Formula & Space group & System & Method & Remark & Result & experiment \\
\hline
ordered In$_{0.4}$Ga$_{0.6}$As$_{0.6}$Sb$_{0.4}$ & #8 & - & DFT-PBE & - & ΔE$_f$ -0.22 eV atom⁻¹ & - \\
EuTiO3 & I4/mcm & N substituting for O (6-fold site), 16.7% N & DFT-PBE & - & DOS near E$_F$ (about ±0.4 eV) 0.606 states/eV per atom; spin polarisation of the electronic states near the Fermi level 98.83 %; total spin moment m$_s$ of the cell 13 μB; maximum local spin moment 6.395 μB & - \\
LaYNb$_2$O$_8$ (lanthanum yttrium niobium oxide) & #5 & neutral point defect v$_{Nb}$ (site 2 of 2), 24-atom cell, from the pure elements & DFT-PBEsol & doubtful: it includes the strain energy of another functional's geometry & formation energy E$_f$ 16.50 eV & - \\
chalcopyrite AgGaS2 & I-42d & (110) surface, 6.0 Å film & revPBE & - & VBM depth below vacuum 5.89 eV & - \\
Sb2Te3 & - & neutral Te vacancy (3-fold site) in a sheet, 35-atom cell & DFT-HSE06 & - & CBM depth below vacuum 4.36 eV & - \\
ordered Sn$_{0.5}$Ge$_{0.5}$O$_2$ & #113 & (001)-oriented surface, 18.3 Å film & DFT-PBE & - & calculated direct gap E$_g$,dir 0.151 eV & - \\
MoB$_4$ (molybdenum boride) & #71 & - & DFT-PBE & - & DOS near E$_F$ (about ±0.2 eV) 0.082 states/eV per atom & - \\
AgSe$_3$ (silver selenide) & #229 & - & DFT-PBE & doubtful & DOS near E$_F$ (about ±0.4 eV) 0.486 states/eV per atom & - \\
S1 Si1 Zr1 & #129 & - & DFT-r2SCAN & - & volume per atom 17.1 A^3/atom & volume = 16.95 Å³/atom (diffraction) \\
TaWS3Se & P3m1 & P substituting for S (site 1 of 3), 8.33% P & PBE+D3(BJ) & - & DOS near E$_F$ (about ±0.4 eV) 0.447 states/eV per atom & - \\
Zr$_5$Al$_2$C$_3$ (zirconium aluminum carbide) & #12 & neutral point defect B$_{i}$, 30-atom cell & DFT-r2SCAN & - & DOS near E$_F$ (about ±0.4 eV) 0.269 states/eV per atom & - \\
ZrTi$_2$N$_3$ (zirconium titanium nitride) & #139 & - & DFT-PBEsol & - & volume per atom 10.3 A^3/atom & - \\